Simulation summary

1. BaSiOS2 [P212121]: r2SCAN+rVV10 volume per atom 23.1 Å³/atom
2. BaZrF6 [Cmme]: DFT-r2SCAN E_f -4.16 eV/atom
3. PbPdO2 [Imma]: DFT-PBE E_f -0.79 eV/atom
4. alpha-Ga2O3 [R-3c]: DFT-PBE density 6.19 g cm⁻³, atomization energy per atom 4.72 eV/atom [observed: density 6.4762 g/cm³ (α (corundum), 297 K, X-ray density); Ga2O3 (C2/m): cohesive energy 4.94 eV per atom (heats of formation)]
5. SnAl2SiSe6 [P1]: DFT-HSE06 calculated bandgap energy 2.95 eV
6. lanthanum yttrium nitride LaY2N3 [I4/mmm]: DFT-HSE06 calculated smallest valence-to-conduction band separation at the same k-point 0.51 eV
7. lutetium manganese oxide Lu2Mn2O7 [Fd-3m]: r2SCAN+U (remark: the magnetic order is undecided) largest atom-resolved magnetic moment 2.69 μ_B, saturation magnetization 0.59 T [observed: saturation moment per atom 0.4727 μB (powder, 5 K, magnetization versus field)]
8. niobium bromide NbBr5 [C2/m]: DFT-HSE06 calculated bandgap energy 2.48 eV [observed: NbBr5 (phase not stated): band gap 2.0 eV]